Calculated properties

When LuOBr in P4/nmm is calculated with rev-vdW-DF2, the mass density is 7.60 g/cc.

We ran GGA-PBE on AlRh4Ta3 in P4/mmm and found that its magnetization M is 0.0 μ_B/atom.

We ran r²SCAN on Li7Ir2 in P-3m1 and found that its V/N is 13 Å^3/atom.

We ran r2SCAN+rVV10 on GaCsSe3 in P21/c and found that its V/N is 32 Å^3/atom. Experiment gives GaCsSe3 (P21/c) a volume of 32.34 Å³/atom (diffraction).

When ScNiF6 in C2 is calculated with r2SCAN+U, the magnetization M is 0.1 μ_B/atom.

When ZrFe2Si2 in I4/mmm (pH: 7) is calculated with a Pourbaix diagram (r2SCAN, with tabulated energies of ions and oxides), the ΔG_pbx (pH 7, 1.23 V) is 6.76 eV/atom, the dissolved plus gaseous atom fraction on an O- and H-free basis (pH = 7, E = 1.23 V) is 20 % and the volume of O-bearing solid corrosion products normalized to the volume of material consumed (pH 7, 1.23 V) is 1.6.

We ran r²SCAN on OsV2Sc in Fm-3m and found that its E_form is -0.1 eV/atom.

We ran HSE on NbSeBr in R3m and found that its computed Eg (direct) is 1.20 eV.

When Nd2SrO4 in Pnma is calculated with r²SCAN, the mass density is 6.56 g/cc and the ΔE vs. competing phases is 25 meV/atom.

When Pb in Fm-3m is calculated with r²SCAN, the V/N is 31 Å^3/atom. Experimentally, Pb (Fm-3m) has a volume of 30.32 Å³/atom (diffraction).

We ran HSE on FeZrF6 in Fm-3m and found that its computed Eg (direct) is 3.52 eV.

When YLiS2 in Pmmn is calculated with r2SCANh, the computed Eg (direct) is 3.20 eV, the mass density is 3.21 g/cc and the ΔE vs. competing phases is 18 meV/atom.

When Al2Zn3S6 in R3 is calculated with r2SCANh, the computed Eg is 3.8 eV.

We ran r²SCAN on PdLi2 in P63/mmc and found that its magnetization M is 0.0 μ_B/atom.

We ran r2SCAN+D4 on Si2H6Te in P-1 and found that its V/N is 16 Å^3/atom.

When Fe2TeO6 in P21 is calculated with r2SCAN+rVV10, the V/N is 11 Å^3/atom. Experiment gives Fe2TeO6 (P42/mnm) a volume of 10.71 Å³/atom (diffraction).

When SrRu3Rh3As4 in P-6m2 is calculated with GGA-PBE, the mass density is 9.39 g/cc, the ΔE vs. competing phases is 68 meV/atom, the cohesive energy is 5.07 eV/atom and the DOS at the Fermi level is 0.50 per eV per atom.

When cubic Laves phase Be2Nb is calculated with GGA-PBE, the K0 is 156 GPa.

When Sr3Os2Tc2O12 in Pm is calculated with r²SCAN, the maximum local magnetic moment is 1.28 Bohr magnetons and the saturation magnetisation μ_0M_s is 0.00 T.

When IrPt2Si in C2/m (no spin) is calculated with r²SCAN, the V/N is 14 Å^3/atom.

We ran r²SCAN on A15 Ta3Si in Pm-3n and found that its E_form is -0.3 eV/atom. As measured, Ta3Si (P42/n) has a formation enthalpy of -154 kJ/mol (298 K).

We ran r2SCAN+rVV10 on Ba3TeF4 in P4/mmm and found that its magnetization M is 0.0 μ_B/atom.

We ran r²SCAN on Gd2VO4(AsO4) in I-4m2 and found that its E_form is -2.9 eV/atom.

When RbRuOF4 in P21/m is calculated with r2SCAN+rVV10, the shear modulus G is 23 GPa and the Young's modulus is 52 GPa.

We ran GGA-PBEsol on TiH in P-42m and found that its mass density is 4.28 g/cc and its DOS at the Fermi level is 0.77 per eV per atom.

We ran r²SCAN on Rb3Pu4O13 in I4/mmm and found that its mass density is 7.64 g/cc, its ΔE vs. competing phases is 162 meV/atom and its cohesive energy is 5.14 eV/atom.

When HgI2 in Pmn21 is calculated with r2SCAN+D4, the magnetization M is 0.0 μ_B/atom.

When BaCuN in C2/c is calculated with r2SCAN+rVV10, the computed Eg is 0.0 eV.

When double perovskite IrZnSr2O6 in P21/c is calculated with r²SCAN, the magnetization M is 0.0 μ_B/atom.

When AlCuCs2Cl6 in C2 is calculated with GGA-PBE, the V/N is 42 Å^3/atom.

When AlMg3NaS5 in Cm is calculated with HSE, the computed Eg (direct) is 3.69 eV.

When Ni2TiP2 in P-3m1 is calculated with r2SCAN+rVV10, the V/N is 13 Å^3/atom.